{"formula": "Be₂Zn₃SSe₄", "sg": "Imm2, no. 44", "xc": "PET-OMat-S (machine-learned potential)", "cell volume per atom [Å^3/atom]": 20.3}
{"formula": "Mn₅NiCo₄", "sg": "P4/mmm, no. 123", "xc": "PET-OMat-S (machine-learned potential)", "cell volume per atom [Å^3/atom]": 11.8}
{"formula": "Ta2VO6", "sg": "C2/m", "xc": "PBEsol", "cell volume per atom [Å^3/atom]": 12.2, "experiment": "Ta2VO6 (P42/mnm): volume = 11.05 Å³/atom (diffraction)"}
{"formula": "CaRuO3", "sg": "Pnma", "xc": "SevenNet-0 (machine-learned potential)", "cell volume per atom [Å^3/atom]": 11.8, "experiment": "volume = 11.29 Å³/atom (diffraction)"}